Formula & Space group & Case & Method & Remark & Result & experimental value \\
\hline
Ruddlesden-Popper Ba$_{2}$ZrO$_{4}$ & I4/mmm & -1% strain applied along the [100] axis & PET-MAD-S 1.6 (machine-learned potential) & - & mean lattice thermal conductivity at 300 K 4.169 W/(m K); lattice thermal conductivity across the c axis at 300 K 4.661 W/(m K); lattice thermal conductivity along the c axis at 300 K 3.186 W/(m K); mean lattice thermal conductivity at 300 K with a single isotope of each element 4.187 W/(m K) & - \\
CdSiO3 & R-3 & - & PET-OMat-S (machine-learned potential) & - & mean lattice thermal conductivity at 300 K 6.818 W/(m K); lattice thermal conductivity across the c axis at 300 K 7.493 W/(m K); lattice thermal conductivity along the c axis at 300 K 5.469 W/(m K); mean lattice thermal conductivity at 300 K with a single isotope of each element 6.940 W/(m K) & - \\
Cd$_{3}$Hg$_{3}$S$_{4}$Te$_{2}$ & P3m1 & - & GGA-PBEsol & doubtful & mean lattice thermal conductivity at 300 K 0.825 W/(m K); lattice thermal conductivity along the c axis at 300 K 0.369 W/(m K); mean lattice thermal conductivity at 300 K with a single isotope of each element 0.833 W/(m K) & - \\
Mg$_{3}$Hg$_{2}$ZnSe$_{6}$ & P3m1 & - & r²SCAN & doubtful & mean lattice thermal conductivity at 300 K 1.414 W/(m K); lattice thermal conductivity across the c axis at 300 K 1.921 W/(m K); lattice thermal conductivity along the c axis at 300 K 0.400 W/(m K); mean lattice thermal conductivity at 300 K with a single isotope of each element 1.448 W/(m K) & - \\
SnSiS4 & I-4 & - & GGA-PBEsol & - & mean lattice thermal conductivity at 300 K 3.473 W/(m K); lattice thermal conductivity across the c axis at 300 K 3.090 W/(m K); lattice thermal conductivity along the c axis at 300 K 4.239 W/(m K); mean lattice thermal conductivity at 300 K with a single isotope of each element 3.524 W/(m K) & - \\
Ruddlesden-Popper Ba$_{2}$SnO$_{4}$ & I4/mmm & - & r²SCAN & - & mean lattice thermal conductivity at 300 K 5.806 W/(m K); lattice thermal conductivity across the c axis at 300 K 6.400 W/(m K); lattice thermal conductivity along the c axis at 300 K 4.619 W/(m K); mean lattice thermal conductivity at 300 K with a single isotope of each element 5.837 W/(m K) & - \\
ScAlN$_{2}$ & Pmc2$_{1}$ & -0.75% strain applied along the [010] axis & PET-MAD-S 1.6 (machine-learned potential) & doubtful: it relaxed to a cell whose proportions differ from the given one's by over 8% & mean lattice thermal conductivity at 300 K 51.03 W/(m K); mean lattice thermal conductivity at 300 K with a single isotope of each element 51.05 W/(m K) & - \\
montroydite (HgO) & Pnma & - & r2SCAN+D3(BJ) & doubtful: two programs disagree under rev-vdW-DF2 & mean lattice thermal conductivity at 300 K 4.124 W/(m K); mean lattice thermal conductivity at 300 K with a single isotope of each element 4.139 W/(m K) & - \\
BeZnS$_{2}$ & P$\bar{4}$m2 & 1.5 GPa & PET-OMat-S (machine-learned potential) & - & mean lattice thermal conductivity at 300 K 26.45 W/(m K); lattice thermal conductivity across the c axis at 300 K 30.07 W/(m K); lattice thermal conductivity along the c axis at 300 K 19.22 W/(m K); mean lattice thermal conductivity at 300 K with a single isotope of each element 29.15 W/(m K) & - \\
MgTe & F-43m & - & r²SCAN & - & mean lattice thermal conductivity at 300 K 19.15 W/(m K); mean lattice thermal conductivity at 300 K with a single isotope of each element 20.33 W/(m K) & - \\
MgS & P42/mnm & - & PET-MAD-S 1.6+D3(BJ) (machine-learned potential) & - & mean lattice thermal conductivity at 300 K 18.94 W/(m K); lattice thermal conductivity across the c axis at 300 K 16.80 W/(m K); lattice thermal conductivity along the c axis at 300 K 23.21 W/(m K); mean lattice thermal conductivity at 300 K with a single isotope of each element 19.53 W/(m K) & - \\
K2NiF4-type Rb2ZnF4 & I4/mmm & - & PET-MAD-S 1.6 (machine-learned potential) & - & mean lattice thermal conductivity at 300 K 2.090 W/(m K); lattice thermal conductivity across the c axis at 300 K 2.403 W/(m K); lattice thermal conductivity along the c axis at 300 K 1.462 W/(m K); mean lattice thermal conductivity at 300 K with a single isotope of each element 2.094 W/(m K) & - \\
wurtzite MgSe & P63mc & - & PET-OMAD-S+D3(BJ) (machine-learned potential) & - & mean lattice thermal conductivity at 300 K 9.652 W/(m K); lattice thermal conductivity across the c axis at 300 K 9.088 W/(m K); lattice thermal conductivity along the c axis at 300 K 10.78 W/(m K); mean lattice thermal conductivity at 300 K with a single isotope of each element 10.08 W/(m K) & - \\
rhombohedral GeTe & - & biaxial ε$_{∥}$ = +1%, (0001) plane & GGA-PBEsol & doubtful: two programs disagree under PBEsol & mean lattice thermal conductivity at 300 K 3.772 W/(m K); lattice thermal conductivity across the c axis at 300 K 4.092 W/(m K); mean lattice thermal conductivity at 300 K with a single isotope of each element 3.862 W/(m K) & GeTe (rhombohedral, R3m): thermal conductivity 3.37 W/(m K) (polycrystal, 7.8e+20 carriers per cm³, 298 K, lattice part); unstrained GeTe (R3m): thermal conductivity 5.9 W/(m K) \\
CaMg$_{2}$Sb$_{2}$ & P$\bar{3}$m1 & +1.5% strain applied along the [11$\bar{2}$0] axis & PET-OMat-S (machine-learned potential) & - & mean lattice thermal conductivity at 300 K 4.127 W/(m K); lattice thermal conductivity across the c axis at 300 K 4.234 W/(m K); lattice thermal conductivity along the c axis at 300 K 3.913 W/(m K); mean lattice thermal conductivity at 300 K with a single isotope of each element 4.168 W/(m K) & unstrained CaMg2Sb2 (P-3m1): thermal conductivity 4.55 W/(m K) (polycrystal, 295 K, laser flash) \\
Ga2AsP & P-4m2 & 4 + 4 superlattice & PET-OMat-S (machine-learned potential) & - & mean lattice thermal conductivity at 300 K 24.06 W/(m K); lattice thermal conductivity across the c axis at 300 K 27.20 W/(m K); lattice thermal conductivity along the c axis at 300 K 17.77 W/(m K); mean lattice thermal conductivity at 300 K with a single isotope of each element 24.63 W/(m K) & GaP0.5As0.5 (alloy, F-43m): thermal conductivity 0.14 W/(cm K) (polycrystal, 273 K, Te-, Se- or Si-doped, n = 2-4e18 cm-3) \\
SiS$_{2}$ & Pna2$_{1}$ & - & PET-OMAD-S+D3(BJ) (machine-learned potential) & - & mean lattice thermal conductivity at 300 K 5.608 W/(m K); mean lattice thermal conductivity at 300 K with a single isotope of each element 5.662 W/(m K) & - \\
NaCl-type BaS & - & - & r²SCAN & - & mean lattice thermal conductivity at 300 K 8.089 W/(m K); mean lattice thermal conductivity at 300 K with a single isotope of each element 8.132 W/(m K) & - \\
TiGeO$_{4}$ & P$\bar{4}$2$_{1}$m & - & PET-OMAD-S (machine-learned potential) & - & mean lattice thermal conductivity at 300 K 7.398 W/(m K); lattice thermal conductivity across the c axis at 300 K 8.097 W/(m K); lattice thermal conductivity along the c axis at 300 K 6.002 W/(m K); mean lattice thermal conductivity at 300 K with a single isotope of each element 7.460 W/(m K) & - \\
KSbTe$_{2}$ & R$\bar{3}$m & - & r²SCAN & doubtful & mean lattice thermal conductivity at 300 K 1.021 W/(m K); lattice thermal conductivity across the c axis at 300 K 1.151 W/(m K); lattice thermal conductivity along the c axis at 300 K 0.762 W/(m K); mean lattice thermal conductivity at 300 K with a single isotope of each element 1.024 W/(m K) & - \\
emplectite CuBiS$_{2}$ & - & 1.5 GPa & PET-MAD-S 1.6 (machine-learned potential) & - & mean lattice thermal conductivity at 300 K 2.535 W/(m K); mean lattice thermal conductivity at 300 K with a single isotope of each element 2.540 W/(m K) & CuBiS2 (Pnma) at ambient pressure: thermal conductivity 0.5 W/(m K) (300 K) \\
wurtzite CdSe & - & -1.5% strain applied along the [11$\bar{2}$0] axis & GGA-PBEsol & doubtful & mean lattice thermal conductivity at 300 K 7.238 W/(m K); lattice thermal conductivity across the c axis at 300 K 6.985 W/(m K); lattice thermal conductivity along the c axis at 300 K 7.745 W/(m K); mean lattice thermal conductivity at 300 K with a single isotope of each element 7.429 W/(m K) & unstrained CdSe (hexagonal, P63mc): thermal conductivity 6.9 W/(m K) (single crystal, along c); unstrained CdSe (hexagonal, point group 6mm, P63mc): thermal conductivity 6.2 W/(m K) (single crystal, in the basal plane, 293 K); unstrained CdSe (wurtzite, P63mc): thermal conductivity 0.09 W/(cm K) (300 K) \\
Al$_{2}$SbAs & P$\bar{4}$m2 & SL with (m, n) = (3, 3) & PET-OMat-S (machine-learned potential) & - & mean lattice thermal conductivity at 300 K 22.72 W/(m K); lattice thermal conductivity across the c axis at 300 K 26.67 W/(m K); lattice thermal conductivity along the c axis at 300 K 14.82 W/(m K); mean lattice thermal conductivity at 300 K with a single isotope of each element 22.99 W/(m K) & - \\
Ca$_{3}$CdF$_{8}$ & Pm$\bar{3}$m & - & PET-OMAD-S (machine-learned potential) & - & mean lattice thermal conductivity at 300 K 4.212 W/(m K); mean lattice thermal conductivity at 300 K with a single isotope of each element 4.225 W/(m K) & - \\
PbSi$_{3}$ & C2/m & - & GGA-PBEsol & doubtful: two programs disagree under PBEsol; metallic, and in good metals electrons carry most of the heat; the lattice part leaves out scattering by electrons, so may be too high & mean lattice thermal conductivity at 300 K 10.90 W/(m K); mean lattice thermal conductivity at 300 K with a single isotope of each element 11.09 W/(m K) & - \\
Zn$_{8}$SSe$_{7}$ & P3m1 & - & PET-OMAD-S (machine-learned potential) & - & mean lattice thermal conductivity at 300 K 12.57 W/(m K); lattice thermal conductivity across the c axis at 300 K 13.22 W/(m K); lattice thermal conductivity along the c axis at 300 K 11.27 W/(m K); mean lattice thermal conductivity at 300 K with a single isotope of each element 13.04 W/(m K) & - \\
MgSiN$_{2}$ & R3m & - & PET-OMat-S (machine-learned potential) & - & mean lattice thermal conductivity at 300 K 51.00 W/(m K); lattice thermal conductivity across the c axis at 300 K 56.44 W/(m K); lattice thermal conductivity along the c axis at 300 K 40.10 W/(m K); mean lattice thermal conductivity at 300 K with a single isotope of each element 54.05 W/(m K) & MgSiN2 (Pna21): thermal conductivity 21.9 W/(m K) (ceramic), thermal conductivity 23 W/(m K) (ceramic, 300 K), thermal conductivity 23 W/(m K) (polycrystal, 300 K) \\
Mg3ZnO4 & Pmm2 & - & PET-OMat-S (machine-learned potential) & - & mean lattice thermal conductivity at 300 K 21.43 W/(m K); mean lattice thermal conductivity at 300 K with a single isotope of each element 22.10 W/(m K) & - \\
GeSiC$_{2}$ & R3m & - & PET-OMAD-S+D3(BJ) (machine-learned potential) & - & mean lattice thermal conductivity at 300 K 194.8 W/(m K); lattice thermal conductivity across the c axis at 300 K 220.4 W/(m K); lattice thermal conductivity along the c axis at 300 K 143.5 W/(m K); mean lattice thermal conductivity at 300 K with a single isotope of each element 263.4 W/(m K) & - \\
Al$_{3}$B$_{4}$N$_{7}$ & R3m & 10 GPa & PET-OMat-S (machine-learned potential) & - & mean lattice thermal conductivity at 300 K 71.31 W/(m K); lattice thermal conductivity across the c axis at 300 K 75.63 W/(m K); lattice thermal conductivity along the c axis at 300 K 62.66 W/(m K); mean lattice thermal conductivity at 300 K with a single isotope of each element 73.61 W/(m K) & - \\
Zn$_{4}$SSe$_{3}$ & P$\bar{4}$3m & 6 GPa & PET-MAD-S 1.6+D3(BJ) (machine-learned potential) & - & mean lattice thermal conductivity at 300 K 18.95 W/(m K); mean lattice thermal conductivity at 300 K with a single isotope of each element 20.00 W/(m K) & - \\
Al$_{3}$P$_{2}$As & P3m1 & +0.75% strain applied along the [1$\bar{1}$00] axis & PET-OMAD-S (machine-learned potential) & - & mean lattice thermal conductivity at 300 K 42.93 W/(m K); lattice thermal conductivity across the c axis at 300 K 49.39 W/(m K); lattice thermal conductivity along the c axis at 300 K 30.00 W/(m K); mean lattice thermal conductivity at 300 K with a single isotope of each element 42.93 W/(m K) & - \\